First-principles data

| crystal | symmetry | system | experiment | method | remark | mean atomic volume [Å3/atom] |
|---|---|---|---|---|---|---|
| bcc K | - | -2% biaxial strain in the (001) plane | unstrained K (Im-3m): volume 72.23 Å³/atom (78 K, diffraction) | DFT (PBEsol) | - | 70 |
| Sr4ZnCuO6 | C2/m | - | - | SevenNet-l3i5 (machine-learned potential) | - | 15 |
| Ca2PdSe | R-3m | - | - | PET-OMat-S (machine-learned potential) | - | 26 |
| TaGeSi | I4mm | - | - | DFT (PBEsol) | - | 15 |
| MgHgTe2 | P3m1 | at 3 GPa | - | SG4 | - | 32 |
| NaLiMgTe2 | P3m1 | - | - | PET-OMat-S (machine-learned potential) | - | 29 |
| NaY2AgSe4 | P2/m | at 1 GPa | - | PET-OMAD-S+D3(BJ) (machine-learned potential) | - | 22 |
| CdSnSTe | Cm | - | - | hybrid DFT (HSE06) | - | 32 |
| Ba2LaRuO6 | R-3 | - | Ba2LaRuO6 (P-1): volume 15.59 Å³/atom (diffraction) | hybrid DFT (HSE06) | not the ground state | 16 |
| AuPd3In2 | Amm2 | - | - | N12 | - | 17 |
| Ga3Al2Bi4Sb | P1 | - | - | hybrid DFT (HSE06) | - | 31 |
| ScSb | P63/mmc | at 0.5 GPa | ScSb (Fm-3m) at ambient pressure: volume 24.87 Å³/atom (diffraction) | PET-OMat-S (machine-learned potential) | - | 26 |
| Mg2SeTe | I-42d | - | - | WC | - | 30 |
| LaVO4 | I41/a | - | LaVO4 (P21/c): volume 13.91 Å³/atom (diffraction) | DFT (PBEsol) | - | 13 |
| CdSe | P3121 | - | CdSe (P63mc): volume 28.05 Å³/atom (diffraction) | DFT (PBEsol) | doubtful: the cell's symmetry or starting geometry may have kept it from a lower structure | 25 |
| BaRuNiGe2 | I-4m2 | - | - | DFT (PBEsol) | - | 20 |
| BaSrCuO2Se | I4/mmm | +1% biaxial strain in the (001) plane | - | DFT (PBEsol) | - | 19 |
| ScInN2 | R-3m | at 8 GPa | - | PET-MAD-S 1.6 (machine-learned potential) | - | 11 |
| W3MoS2Se6 | Pmm2 | - | - | GFN1-xTB (tight binding) | doubtful: it relaxed to a cell whose proportions differ from the given one's by over 8% | 18 |
| PtSSe | C2/m | +1.2% biaxial strain in the (100) plane | - | r²SCAN+D3(BJ) | - | 22 |
| NbVF6 | I4/mmm | - | - | HISS | - | 17 |
| Hf2SnSe6 | P-3m1 | +1.5% biaxial strain in the (0001) plane | - | rVV10 | - | 27 |
| Zr4InC2S | P-6m2 | - | - | DFT (PBEsol) | - | 16 |
| PtAlSi | F-43m | - | - | PBEsol+SOC | - | 16 |